First-principles data

monoclinic Be2B2O5 (C2)
functional: r²SCANh
magnetic moment per atom: 0.0 μ_B/atom

tetragonal Ta3Si2 (tantalum silicide) (P4/mbm)
functional: r2SCAN
V/N: 16 Å³ per atom

hexagonal Fe3GaSb2 (iron gallium antimonide) (P6/mmm)
functional: r2SCAN
D_calc: 7.53 g cm⁻³
formation energy ΔEcp relative to the most competing phases: 196 meV atom⁻¹
cohesive energy of the solid: 3.54 eV/atom
electronic DOS g(EF): 0.45 per eV per atom

tetragonal Ti-Ga-Sn compound TiGa2Sn2 (P4/nmm)
functional: r2SCAN
V/N: 21 Å³ per atom

hexagonal rubidium hexafluorogermanate (P63mc)
functional: a fit to the RPA's screening (on r²SCAN's bands)
screening wave vector: 1.44 Å⁻¹

cubic Sc-Ru-Ga-Al compound Sc16RuGa6Al9 (Fm-3m)
functional: r2SCAN
D_calc: 4.10 g cm⁻³
formation energy ΔEcp relative to the most competing phases: 59 meV atom⁻¹
cohesive energy of the solid: 4.30 eV/atom
electronic DOS g(EF): 0.43 per eV per atom

orthorhombic Na3Fe2IrAs3 (sodium iron iridium arsenide) (Pmmn)
functional: r2SCAN
magnetic moment per atom: 0.0 μ_B/atom

monoclinic W3MnCo4B4 (tungsten manganese cobalt boride) (Pm)
functional: r2SCAN
theoretical VBM–CBM gap: 0.0 eV

orthorhombic Sr2MoO5 (strontium molybdenum oxide) (P212121)
functional: r2SCAN
E_f: -2.8 eV/atom

cubic AcTiO3 (actinium titanium oxide) (Pm-3m)
functional: r2SCAN
modulus of rigidity: 78 GPa
Young's modulus of elasticity: 205 GPa

monoclinic SbAsTe2Se (C2/m)
functional: r²SCAN+rVV10
modulus of rigidity: 18 GPa
Young's modulus of elasticity: 43 GPa

monoclinic PtSb2S4 (P21/m)
functional: HSE06+D3
magnetic moment per atom: 0.0 μ_B/atom

orthorhombic SrMn2P2 (strontium manganese phosphide) (Pnma)
functional: r²SCAN+rVV10
E_f: -1.0 eV/atom

monoclinic In2CrO3 (indium chromium oxide) (C2/m)
functional: r²SCAN+U
D_calc: 4.85 g cm⁻³
formation energy ΔEcp relative to the most competing phases: 221 meV atom⁻¹

FeGa3O6 (P-6m2)
functional: HSE06
theoretical VBM–CBM gap: 3.1 eV
experiment: Ga1.5Fe0.5O3 (alloy, C2/m): band gap = 2.78 eV (film, doped, optical transmission)

trigonal Sc2VON2 (P3m1)
functional: r2SCAN
remark: the magnetic order is undecided
highest magnetic moment on any atom: 1.78 μB
saturation magnetic polarisation Js: 0.00 T

cubic Sr-Au-Tl compound Sr2AuTl (Fm-3m)
functional: r2SCAN
V/N: 30 Å³ per atom

cubic TaCo2As3 (tantalum cobalt arsenide) (Pn-3m)
functional: r²SCAN+rVV10
highest magnetic moment on any atom: 0.79 μB
saturation magnetic polarisation Js: 0.00 T
absolute spin polarisation at the Fermi level: 0.00 %
E(lowest non-FM order) − E(FM): -11 meV per magnetic atom

orthorhombic Sn2Sb2O5 (Cmc21)
functional: r²SCAN+rVV10
D_calc: 6.76 g cm⁻³
formation energy ΔEcp relative to the most competing phases: 61 meV atom⁻¹
cohesive energy of the solid: 4.48 eV/atom
electronic DOS g(EF): 0.08 per eV per atom

orthorhombic La-Hf-Fe compound LaHfFe2 (Pmmn)
functional: r2SCAN
D_calc: 8.66 g cm⁻³
formation energy ΔEcp relative to the most competing phases: 354 meV atom⁻¹
cohesive energy of the solid: 4.74 eV/atom
electronic DOS g(EF): 0.82 per eV per atom

MgB2C3 (C2/c)
functional: r2SCAN
E_f: -0.1 eV/atom

Ga6AlAs7 (R3)
functional: HSE06
theoretical smallest direct gap: 1.57 eV

LaSc2NbS6 (Cm)
functional: r²SCAN+rVV10
E_f: -2.0 eV/atom

NiScRhO5 (P3c1)
functional: r²SCAN+U
E_f: -1.8 eV/atom

monoclinic Ca3CSe (Cm)
functional: r2SCAN
D_calc: 2.44 g cm⁻³
cohesive energy of the solid: 4.22 eV/atom

CuZn2AlTe4 (I-42m)
functional: r²SCAN+rVV10
bulk modulus K: 55 GPa

monoclinic cobalt pyroarsenate (Co2As2O7) (C2)
functional: r²SCAN+U
D_calc: 4.80 g cm⁻³
formation energy ΔEcp relative to the most competing phases: 21 meV atom⁻¹

monoclinic LaRuF7 (lanthanum ruthenium fluoride) (P21/c)
functional: r²SCAN+rVV10
E_f: -3.0 eV/atom

FeInO3 (Pnma)
functional: r2SCAN
D_calc: 6.73 g cm⁻³
formation energy ΔEcp relative to the most competing phases: 74 meV atom⁻¹
cohesive energy of the solid: 4.81 eV/atom

monoclinic Zr2Nb2C3 (zirconium niobium carbide) (C2/m)
functional: r2SCAN
E_f: -0.8 eV/atom

LiCuZnCrO4 (P2/m)
functional: r²SCAN+U
remark: the magnetic order is undecided
magnetic moment per atom: 0.2 μ_B/atom

orthorhombic HfTi2Co4Sn2Sb (Imm2)
functional: PBEsol
E_f: -0.5 eV/atom